Calculated properties

PBE predicts that Sr5Ag4Al [P4/mmm] has an average DOS within approximately ±0.2 eV of the Fermi level of 0.817 states/eV per atom.
PW91 gives Cu6MnO8 [R-3m] an average DOS within approximately ±0.4 eV of the Fermi level of 0.506 states/eV per atom, a spin polarization around the Fermi energy of 6.36 % and a highest spin magnetic moment among all atomic sites of 2.565 μ_B.
GFN1-xTB (tight binding) predicts that 4H-SiC [P63mc] (-1.5% (0001) biaxial strain) has a cell volume per atom of 11.0 Å3/atom. As measured, unstrained SiC (27-layer polytype, R3m) has a volume of 10.34 Å³/atom (diffraction).
PBEsol gives YInN2 [P4/mmm] a cell volume per atom of 13.6 Å3/atom.
PBE+D3(BJ) predicts that berndtite (SnS2) [P-3m1] has a cell volume per atom of 22.5 Å3/atom.
r2SCAN+D3(BJ) predicts that Sn4S5Se3 [Cm] (Cm ordering, 50% unlike pairs) (remark: doubtful: it includes the strain energy of another functional's geometry) has a formation energy of -0.53 eV/atom.
AM05 gives ZrWN2 [P-6] an average DOS within approximately ±0.4 eV of the Fermi level of 0.157 states/eV per atom.
r2SCAN+D3(BJ) predicts that TaPI [P3m1] has a formation energy of -0.38 eV/atom.
LDA predicts that fluorite-type CoSi2 has a lattice parameter a of 5.274 Å, a calculated density of 5.212 g/cm^3, an avg. NN distance rNN of 2.284 Å, a shortest Co–neighbor distance in the first coordination shell of 2.284 Å and a maximum distance from Co to its first-shell neighbors of 2.284 Å. In the lab, it shows a = 5.35 Å (C1) and a density of 4.95 g/cm³ (cubic).
PBEsol predicts that ZrTiO4 [Cmmm] (under uniaxial strain of +2.25% in the [010] direction, other dimensions fixed) has a calculated min. direct gap of 2.217 eV. Measurements on unstrained ZrTiO4 (alloy, Pbcn) find a band gap of 3.65 eV (diffuse reflectance at room temperature).
LDA predicts that Ge3C [P2/m] has an average DOS within approximately ±0.2 eV of the Fermi level of 0.143 states/eV per atom.
r²SCAN gives cubic Ag2O [Pn-3m] (under +2.4% shear between [001] and [110]) a minimum optical phonon frequency ω_min at the Γ point (imaginary modes negative) of 44.48 1/cm.